Computed values

1. Ga2MgS4 (space group C2/c): DFT-LDA volume 19.9 Å³/atom; vs experiment: volume = 20.81 Å³/atom (diffraction)
2. lacunar spinel GaMo4S8 (space group F-43m): r²SCANh spin moment of Mo 0.19 μB
3. Ba2SmInTe5 (space group Cmc21): GGA-PBEsol lattice constant a 4.537 Å, lattice constant b 20.100 Å, lattice constant c 13.940 Å; vs experiment: a = 4.535, b = 20.151, c = 14.086 Å (153 K, diffraction, on the paper's own axes)
4. red lead (O4Pb3): HSE06 hybrid DFT lattice constant a 8.951 Å, lattice constant c 6.599 Å; vs experiment: a = 8.815, c = 6.565 Å (minium, 298 K, X-ray diffraction)
5. B11 TiAg (space group P4/nmm): PET-OMATPES (a learned potential that was trained on r²SCAN), at its own relaxed structure and not DFT's volume 17.1 Å³/atom; vs experiment: TiAg (P4/mmm): volume = 17.17 Å³/atom (diffraction)
6. rock-salt TeYb: r2SCAN meta-GGA formation energy -1.77 eV/atom
7. aragonite-type CO3Sr: MACE-MPA-0 (a learned potential that was trained on PBE), at its own relaxed structure and not DFT's volume 13.5 Å³/atom; vs experiment: volume = 12.84 Å³/atom (diffraction)
8. GeS3Sn (space group P2_1/c): HSE06, corrected for spin-orbit coupling theoretical least direct gap 2.53 eV; vs experiment: band gap = 2.23 eV
9. pyrite-type NiS2 (space group Pa-3): GGA-PBE spin moment of Ni 0.66 μB; vs experiment: ordered moment = 1.17 μB (for Ni)
10. Ba2NbO6Tb (space group I4/m): revPBE+D3 (remark: of the electrons alone, at long wavelengths) refractive index 2.19, birefringence 0.0216
11. zinc-blende InSb (space group F-43m): r²SCAN0 formation energy -0.35 eV/atom; vs experiment: formation enthalpy = -0.158 eV/atom (298.15 K)
12. Be (space group P63/mmc): vdW-DF3-opt2 bulk modulus 123 GPa; vs experiment: bulk modulus = 114.3 GPa (single crystal, 300 K, Reuss value from measured single-crystal elastic constants)
13. MgZn2-type Fe2Sc: optB86b-vdW lattice constant a 4.852 Å, lattice constant c 7.967 Å; vs experiment: a = 4.953, c = 8.093 Å (C14 MgZn2 type, polycrystal, X-ray diffraction)
14. C15 Cr2Zr: GGA-PBE isotropic shear modulus 55.6 GPa, isotropic Young's modulus 151 GPa, isotropic Poisson's ratio 0.360, elastic constant C11 249 GPa, elastic constant C12 146 GPa, elastic constant C13 146 GPa
15. RbBa2P5O15 (space group Pc): PBE+D3 volume 15.2 Å³/atom; vs experiment: volume = 14.94 Å³/atom (173 K, diffraction)
16. cubic SrTiO3 (space group Pm-3m): BLYP lattice constant a 3.972 Å; vs experiment: a = 3.905 Å